NbHfMgLiO$_6$ (No. 146); r²SCAN; mean atomic volume: 11.0 Å³/atom
rutile CrO$_2$; r2SCAN+U; mean atomic volume: 9.5 Å³/atom; vs measured: volume 9.50 Å³/atom (diffraction)